With GW (G0W0 from PBE), we obtain for trigonal BaAlGeH (P3m1) (-0.75% uniaxial strain along [0001]) a calculated smallest direct gap of 1.448 eV.
With DFT (PBE), we obtain for tetragonal CdMgZn$_2$Se$_4$ (P$\bar{4}$2m) (remark: doubtful) a static permittivity of 10.0.
With PBE+D2, we obtain for α-ZrNCl (Pmmn) a calculated smallest direct gap of 1.843 eV. In the lab, ZrNCl (R-3m) shows a smallest direct gap of 3.4 eV (at an unstated temperature, by optical absorption).
With GW (G0W0 from PBE), we obtain for monoclinic HfPtS$_4$ (P2/m) (-4.5% uniaxial strain along [001], other dimensions held) a calculated band gap of 1.27 eV.